First-principles data

Task: estimate the HSE06 result for Ba2Zn7Al (P-4m2, No. 115).
Answer: formation energy -0.17 eV/atom

Task: estimate the PBEsol result for CaGe2P2 (R-3m).
Answer: cell volume per atom 20.1 Å^3/atom

Q: What does PBEsol give for Ir5Ni7 (P3m1, No. 156) (remark: doubtful)?
A: The net spin moment is 0.06 μB per atom.

Task: estimate the PBEsol result for FeCo3Si2 (C2/m) (at 7.5 GPa).
Answer: longest Co–neighbour distance in the first coordination sphere 2.815 Å and change in cell volume -2.977 %

Task: estimate the SCAN result for SrZnYTaO6 (F-43m).
Answer: direction-averaged hole mass mh (harmonic mean) 0.697 m0

Task: estimate the HSE06 result for MgNi5Sn (P4/mmm).
Answer: density of states N(E) averaged over approximately EF ± 0.2 eV 0.557 states/eV per atom

Task: estimate the PBEsol result for Pd4PtSe (C2/m, No. 12) (remark: without LO-TO splitting).
Answer: highest-frequency Γ mode without LO–TO splitting 215 1/cm

Q: What does PET-OMat-S (machine-learned potential) give for In3Al2Sb4As (Imm2, No. 44)?
A: The cell volume per atom is 32.4 Å^3/atom.

Task: estimate the HSE06 result for CaBeAsH (P3m1) (on the lattice of CaBePH).
Answer: bulk modulus K 89 GPa

Task: estimate the r²SCAN result for Al4GaNP4 (Imm2, No. 44) (-1% axial strain in the [001] direction).
Answer: direction-averaged hole mass mh (harmonic mean) 0.455 m0, ΔE vs. the undeformed cell 0.544 meV atom⁻¹ and longitudinal stress in uniaxial tension (+) or compression (−) -0.923 GPa

Q: What does B3LYP give for YAlCl6 (C2, No. 5) (under biaxial strain of +2% in the (001) plane)?
A: The calculated Eg (direct) is 6.133 eV.

Q: What does PBEsol+DMFT give for Nb2AuC (P63/mmc, No. 194) (+3% (11-20) biaxial strain, out-of-plane dimension fixed)?
A: The largest screened d-shell local moment in the paramagnetic phase is 0.084 Bohr magnetons, the largest unscreened (instantaneous) d-shell local moment is 1.701 Bohr magnetons and the quasiparticle mass enhancement is 1.082.

Task: estimate the PBEsol result for B1 titanium monocarbide (+0.5% axial strain in the [110] direction).
Answer: cell volume per atom 9.9 Å^3/atom
In experiments on unstrained TiC (Fm-3m), the volume is 10.13 Å³/atom (diffraction).

Q: What does PBEsol give for KNiSbBr2Cl4 (C2, No. 5)?
A: The minimum optical phonon frequency ω_min at the Γ point (imaginary modes negative) is 10.75 1/cm.

Q: What does TM give for tetragonal molybdenum(IV) oxide (under biaxial strain of +1.5% in the (110) plane)?
A: The net spin moment is 0.67 μB per atom.

Q: What does PBEsol give for AuAg (P4/nmm, No. 129)?
A: The density of states N(E) averaged over approximately EF ± 0.2 eV is 0.281 states/eV per atom and the E − E(P21/m) is 42.25 meV atom⁻¹.